Calculated properties

Crystal  Space group  Case  experiment  Theory  Mean atomic volume [A^3/atom]
RuNi2Cu  P-6m2  -  -  DFT-r2SCAN  11.6
Sc3NiIn2  P4/mmm  -  -  PET-OMat-S (machine-learned potential)  20.3
ordered HgSn0.5Si0.5P2  I-4  -  -  N12  22.7
Hf3Ru2Au  P4/mmm  -  -  DFT-HSE06  17.8
Lu2CuAl3  P3m1  -  -  SG4  18.9
ZrPtPdIn  F-43m  -  -  rSCAN  17.9
Au2N2C2SO  Pm  +3% biaxial strain parallel to (001)  -  HSE06+D3  19.6
ilmenite CoTiO3  -  -  volume 10.31 Å³/atom (diffraction)  DFT-PBEsol  9.9